Rb2TeO3 (C2/m): calculated and measured properties

Volume: expt.: 22.73 Å³/atom (diffraction) | calculated: r2SCAN+rVV10 22.65 Å³/atom; PET-OMAD-S (machine-learned potential) 23.39 Å³/atom; PBE0 24.04 Å³/atom; r2SCAN 23.41 Å³/atom; HSE06 24.11 Å³/atom; SevenNet-l3i5 (machine-learned potential) 24.85 Å³/atom; PBEsol 23.11 Å³/atom; PBE 25.56 Å³/atom